DFT-r2SCAN gives the (10-15) face of Mg2Al3B10 in P6/mmm, hexagonal a specific surface energy of 2.08 J m⁻².
DFT-r2SCAN gives RbO3 in P21/c, monoclinic a theoretical density of 3.13 g/cc, an energy above the convex hull of competing phases of 44 meV atom⁻¹ and a crystal binding energy relative to isolated atoms of 2.98 eV/atom.
HSEsol predicts that cubic K2Sn2O3 has a magnetization M of 0.00 μB per atom.
ensemble Monte Carlo (on r²SCAN's valleys corrected by HSE06) predicts that Ag2MgGeS4 in I-4 has a mean electron velocity over the first 50 nm of travel (E = 100 kV/cm) of 1.90 10⁷ cm/s and an electron drift velocity at 100 kV/cm of 1.43 10⁷ cm/s.
DFT-r2SCAN gives Nb3Mo in Fm-3m, cubic a magnetization M of 0.00 μB per atom.
DD-r²SCANH with spin-orbit coupling gives Tl3SbS3 in R3m, rhombohedral an excess of the smallest direct bandgap over the fundamental bandgap at the DD-r2SCANH level of 0.24 eV.
As measured, GeSe2 (P21/c) has a band gap of 2.5 eV (crystalline). DFT-HSE06 gives GeSe2 in Fdd2 a calculated Eg^dir of 2.59 eV.
DFT-r2SCAN predicts that Er3CuAl3Si2 in P-62m, hexagonal has an incompressibility of 98 GPa.
r²SCAN+rVV10 predicts that Sc2TeSe2 in Immm, orthorhombic has an incompressibility of 49 GPa.
r²SCAN+rVV10 predicts that the (210) face of B2 CoAl in Pm-3m, cubic has a WF of 4.39 eV.
r²SCAN+U gives NiB4O7 in Cmcm a shear elastic modulus of 148 GPa and an elastic modulus of 368 GPa.
DFT-r2SCAN gives KCu2Se2 in I4/mmm, tetragonal a shear elastic modulus of 16 GPa and an elastic modulus of 41 GPa.
r²SCAN, at 0 K, by one route predicts that AgHg2BS4 in Pmn21 has a spontaneous polarisation of 68.2 μC cm⁻².
DFT-r2SCAN gives the (015) face of TiV2Cr in Immm, orthorhombic a specific surface energy of 2.21 J m⁻².
r²SCAN+rVV10 predicts that Hg2BeTe3 in Cmc21, orthorhombic has a lattice thermal conductivity along the most conductive direction at room temperature (BTE, r2SCAN) of 0.78 W m-1 K-1 and a gain in phonon thermal conductivity at room temperature on removing isotope scattering (r2SCAN with a dispersion correction) of 0.2 %.
As measured, Mo4O11 (Pnma) has a volume of 15.04 Å³/atom (diffraction). DFT-HSE06 gives gamma-Mo4O11 in Pnma, orthorhombic a volume of 15.1 Å³/atom.
r²SCAN+rVV10 predicts that CeAgPO in R-3m, rhombohedral has a theoretical density of 6.99 g/cc, an energy above the convex hull of competing phases of 86 meV atom⁻¹ and a crystal binding energy relative to isolated atoms of 5.32 eV/atom.
Boltzmann equation in r²SCAN predicts that La3In2Ga3O12 in Ia-3d, cubic has a proportion of κL due to wave-like phonon tunnelling at room temperature (Boltzmann equation, r2SCAN) of 13.17 %, a lattice thermal conductivity anisotropy ratio κ_max/κ_min at room temperature (BTE, r2SCAN) of 1.00, a worst-direction phonon thermal conductivity kph at room temperature (Boltzmann transport, r2SCAN) of 7.59 W m-1 K-1, a mean ratio of phonon line width to phonon frequency at room temperature (DFT-BTE, r2SCAN) of 1.54 % and a r2SCAN direction-averaged lattice thermal conductivity κL at room temperature of 7.59 W m-1 K-1.
When ZnGa2O4 (Fd-3m) is measured, the Young's modulus is 227 GPa (polycrystal). r²SCAN+rVV10 predicts that spinel ZnGa2O4 has a shear elastic modulus of 87 GPa and an elastic modulus of 229 GPa.
r²SCAN0 gives Sr3GeO5 in P4/ncc (remark: without LO-TO splitting) a maximum zone-center phonon frequency (no LO-TO splitting) of 837 cm⁻¹.
r²SCAN+rVV10 gives ordered Cd0.5Zn0.5Te in P-4m2, tetragonal a magnetization M of 0.00 μB per atom.
DFT-r2SCAN gives the (013) face of WNi2 in Immm, orthorhombic (ISPIN = 1) a WF of 5.03 eV.
DFT-r2SCAN predicts that YFeCo3B in P6/mmm, hexagonal has a volume of 12.6 Å³/atom.
DFT-r2SCAN predicts that Gd4Te7 in P-4m2, tetragonal (remark: the magnetic order is undecided) has a largest local moment of 7.06 μ_B, a saturation magnetic polarisation Js of 0.96 T, an abs((N_↑ − N_↓)/(N_↑ + N_↓)) at EF of 8 % and a ferromagnetic stabilization energy relative to the lowest competing magnetic order of 1 meV per magnetic atom.
DFT-r2SCAN gives the (001) surface of YZrSb in I4/mmm a specific surface energy of 0.88 J m⁻².
AMSET without the carriers' screening of phonons (r²SCAN's bands fitted to HSE06's, with spin-orbit coupling) gives MgCdZn2Te4 in I-42m a μh (AMSET, 900 K) of 13 cm²/(V s), a maximum p-type power factor at 900 K from AMSET of 14.3 μW/(cm K²), a S (AMSET, p = 10¹⁹ cm⁻³, T = 900 K) of 444 μV/K, a dimensionless figure of merit at 900 K, optimized over hole concentration, for an assumed phonon thermal conductivity of 0.79, a μh (AMSET, 900 K, second-best axis) of 13 cm²/(V s) and a polar optical phonon scattering rate of holes in the pure crystal at 900 K of 180.3 per ps.
DFT-r2SCAN predicts that AuCu3-type YbSn3 has a magnetization M of 0.00 μB per atom.
DFT-r2SCAN gives α-Ta3P an incompressibility of 231 GPa.
HSE06, on the structure from r²SCAN, of the electrons alone, at long wavelengths predicts that MgVO3 in Cmcm has a birefringence magnitude of 0.148 and an optical refractive index of 1.729.
r²SCAN's bands fitted to HSE06's (with spin-orbit coupling) predicts that RbMoSbO6 in Ima2, orthorhombic has a HSE06+SOC band gap of the bands used of 3.89 eV.
r²SCANh predicts that K3Ta3O6(BO3)2 in P-62m has a formation energy of -2.88 eV/atom.
DFT-r2SCAN gives BaInGeH in P3m1 a magnetization M of 0.00 μB per atom.